Calculated properties

Compound & Space group & Case & Method & Remark & Result & expt. \\
\hline
LaAlO$_{3}$ & P3m1, no. 156 & - & HSE03 & - & calculated E$_{gap}$ 3.61 eV & LaAlO3 (R-3c): band gap = 5.6 eV (single crystal, optical measurement) \\
CsAgO & I4/mmm & started as I4/mmm & B3LYP & - & calculated direct gap E$_{g}$,dir 3.178 eV & - \\
SnSi$_{5}$ & P3m1, no. 156 & - & PBE+rVV10L & - & incompressibility 76 GPa & - \\
MnSnO$_{4}$ & Cmmm, no. 65 & - & PBE & - & Hill-averaged shear modulus G$_{H}$ 86.94 GPa; Hill-averaged Young's modulus 226.8 GPa; largest local spin magnetic moment μ$_{spin}$ 2.767 Bohr magnetons; Poisson's ratio from the Hill-averaged bulk and shear moduli 0.304; aggregate compressional wave velocity V$_{P}$ 7.213 km/s; transverse elastic wave velocity in the polycrystal 3.825 km/s & - \\
Ni3S4 & Fd-3m & -2.4% biaxial strain in the (001) plane & PBEsol & - & crystal density 5.137 g/cm3; ⟨d$_{NN}$⟩ 2.160 Å; shortest Ni–X distance (X in the first shell) 2.134 Å; longest Ni bond length in the first coordination shell 2.259 Å; ε$_{zz}$ (z normal to the (001) plane) 2.447 % & unstrained Ni3S4 (Fd-3m): density = 4.81 g/cm³ \\
β-GaN & - & ε$_{biax}$ = +3% in the (110) plane & PET-OMAD-S (machine-learned potential) & - & V/N 11.9 Å^3/atom & unstrained GaN (P63mc): volume = 11.52 Å³/atom (diffraction) \\
WHfTe4 & - & sheet & r2SCAN+rVV10 & - & work function 4.68 eV & - \\
GeO2 & Cc & +0.75% biaxial strain in the (001) plane & LDA & doubtful & harmonic average of the effective mass of holes over crystal directions 5.001 mₑ & - \\
AlBN$_{2}$ & P3m1, no. 156 & +4.5% (0001) biaxial strain, out-of-plane dimension fixed & PBEsol & - & ⟨d$_{NN}$⟩ 1.675 Å; shortest B–X distance (X in the first shell) 1.524 Å; longest B bond length in the first coordination shell 1.524 Å & - \\
GeSnO$_{3}$ & Pm$\bar{3}$m, no. 221 & - & MS2 & - & calculated direct gap E$_{g}$,dir 2.534 eV & - \\
Hf$_{3}$Zr$_{2}$N$_{5}$ & R$\bar{3}$m, no. 166 & - & PBE & - & V/N 11.9 Å^3/atom & - \\
Li$_{4}$FeOsO$_{6}$ & C2, no. 5 & - & PBE+U & - & largest local spin magnetic moment μ$_{spin}$ 4.220 Bohr magnetons & - \\